DFT results

We ran HSE06@PBE on KZnCO$_{3}$F [#187] and found that its calculated smallest direct gap is 3.169 eV.
We ran revPBE+D3(BJ) on MgLa$_{2}$BiO$_{6}$ [#148] and found that its calculated band gap is 0.00 eV.
When FeCoB$_{2}$ [#31] (ε$_{biax}$ = -1.5% in the (010) plane, all other strains zero) is calculated with DFT-PBE, the density of states within about 0.2 eV of the Fermi level is 0.583 states/eV per atom, the spin polarisation near the Fermi level is -65.50 %, the largest spin moment on one atom is 1.205 μB, the energy relative to the unstrained cell is 7.823 meV/atom and the mean in-plane stress, positive in tension is -11.02 GPa.
When YGa$_{3}$N$_{4}$ [#7] is calculated with DFT-PBE, the electron effective mass is 0.21 electron masses.
We ran revPBE+D3 on a 2D sheet of As$_{2}$Se$_{3}$ and found that its calculated band gap is 0.76 eV.
We ran DFT-PBEsol on InAl3PAs3 [Pm] and found that its calculated band gap is 1.03 eV.
When ordered InP$_{0.5}$As$_{0.25}$Sb$_{0.25}$ [#6] (under uniaxial strain of -0.75% in the [001] direction) is calculated with PET-OMat-S (machine-learned potential), the volume is 29.6 Å³ per atom.
We ran DFT-PBE on ordered Ge$_{0.5}$Si$_{0.5}$O$_{2}$ [#65] (under uniaxial strain of +1% in the [010] direction) and found that its energy relative to the unstrained cell is 1.143 meV/atom and its uniaxial stress, positive in tension is 4.121 GPa.
We ran PBE+D3(BJ) on ordered GeS$_{1.6}$Se$_{0.4}$ [#164] and found that its density is 4.329 g/cm³, its mean distance to the nearest neighbour is 2.439 Å, its lattice constant a is 3.446 Å, its lattice constant c is 29.00 Å and its mean distance from the Ge site to its 6 nearest neighbours is 2.446 Å.
When LaMnZn$_{2}$ [#123] is calculated with SevenNet-l3i5 (machine-learned potential), the elastic constant C44 is 42.76 GPa.
When ordered W$_{0.5}$Mo$_{0.5}$Te$_{2}$ [#59] (under uniaxial strain of -1.5% in the [001] direction) is calculated with HSE06@PBE, the calculated smallest direct gap is 1.267 eV.
When 2H-AuAlO$_{2}$ [#194] (+1% isotropic strain within the (0001) plane) is calculated with DFT-PBEsol, the lattice constant a is 2.935 Å, the density is 9.317 g/cm³, the mean distance to the nearest neighbour is 1.983 Å, the shortest distance from Al to its first shell of neighbours is 1.938 Å, the longest distance from Al to its first shell of neighbours is 1.938 Å and the strain normal to the (0001) plane is -0.419 %.
When B$_{4}$Ge [#166] is calculated with vdW-DF2, the volume is 10.5 Å³ per atom.
We ran DFT (LDA) on W$_{3}$TaS$_{4}$Se$_{4}$ [#156] (remark: doubtful) and found that its density of states within about 0.4 eV of the Fermi level is 0.196 states/eV per atom.
When Li$_{8}$SiO$_{6}$ [#185] is calculated with DFT-PBEsol, the density is 2.226 g/cm³, the mean distance to the nearest neighbour is 1.841 Å, the lattice constant a is 5.398 Å, the lattice constant c is 10.62 Å and the mean distance from the Si site to its 4 nearest neighbours is 1.651 Å. As measured, it has a = 5.424, c = 10.626 Å (diffraction).
We ran r2SCAN+rVV10 on ZrSiTe [#129] (+0.5% isotropic strain within the (100) plane) and found that its energy relative to the unstrained cell is 0.442 meV/atom and its mean in-plane stress, positive in tension is 0.662 GPa.
We ran rVV10 on AlB2N2Sb [Cm] and found that its volume is 16.2 Å³ per atom.
When ZrWC$_{2}$ [#123] is calculated with PET-OMat-S (machine-learned potential), the bulk modulus is 273 GPa.
When Sc$_{3}$BiO$_{6}$ [#146] (under uniaxial strain of +0.5% in the [0001] direction) is calculated with DFT-PBEsol, the calculated band gap is 3.04 eV.
When Mo4S7Se [Pm] (-4.5% biaxial strain in the (001) plane) is calculated with HSE06@PBE, the calculated band gap is 1.39 eV.
When Fe$_{4}$Co$_{3}$Ni [#65] (under uniaxial strain of -1.5% in the [010] direction) is calculated with DFT-PBE, the lattice constant a is 5.680 Å, the lattice constant b is 11.10 Å, the lattice constant c is 2.909 Å, the density is 8.310 g/cm³, the mean distance to the nearest neighbour is 2.456 Å and the shortest distance from Ni to its first shell of neighbours is 2.474 Å.
We ran DFT (LDA) on gamma-TiAl [P4/mmm] and found that its density of states within about 0.2 eV of the Fermi level is 0.949 states/eV per atom and its mean Fermi velocity is 3.538 10⁵ m/s.
When ordered In$_{0.25}$Ga$_{0.25}$Sc$_{0.5}$N [#156] is calculated with DFT-HSE06, the calculated smallest direct gap is 2.326 eV.
We ran DFT-PBE on LaYSc2O6 [Pm] and found that its calculated band gap is 3.31 eV.
We ran PBE+D3(BJ) on beta-GaSe [P63/mmc] (+2.4% biaxial strain in the (0001) plane) and found that its volume is 25.5 Å³ per atom. In the lab, unstrained GaSe (P63/mmc) shows a volume of 24.24 Å³/atom (diffraction).
When ordered YScAl$_{0.5}$In$_{1.5}$N$_{4}$ [#3] (under uniaxial strain of -0.75% in the [001] direction) is calculated with DFT-r2SCAN, the calculated smallest direct gap is 1.523 eV.
We ran HSE06@PBE on a 2D sheet of GeBi$_{2}$Te$_{4}$ (remark: doubtful) and found that its ionization energy is 5.35 eV.
We ran DFT-PBEsol on Lu2AlAs3 [P-6m2] and found that its density is 7.803 g/cm³, its mean distance to the nearest neighbour is 2.757 Å, its lattice constant a is 3.866 Å, its lattice constant c is 9.894 Å and its mean distance from the Lu site to its 6 nearest neighbours is 2.809 Å.
When In$_{2}$GaP$_{2}$As [#156] (same cell size and shape as In$_{2}$GaP$_{2}$Sb) is calculated with HSE03, the calculated band gap is 0.54 eV.
When Na2ClBr [R-3m] (+1% biaxial strain in the (10-10) plane) is calculated with DFT-PBE, the lowest optical phonon at the zone centre (negative if imaginary) is 81.54 cm⁻¹, the mean electronic relative permittivity is 2.657 and the long-wavelength refractive index (mean over directions) is 1.630.
We ran GW (G0W0@LDA) on CsCl [Pm-3m] (-4.5% biaxial strain in the (110) plane) and found that its calculated smallest direct gap is 7.450 eV. Experiment gives unstrained CsCl (CsCl type, Pm-3m) a band gap of 8.3 eV (mostly low-temperature values).
When Ti$_{2}$WNiSi$_{4}$ [#6] (+2.4% isotropic strain within the (001) plane) is calculated with PET-OMat-S (machine-learned potential), the energy relative to the unstrained cell is 7.900 meV/atom and the mean in-plane stress, positive in tension is 3.272 GPa.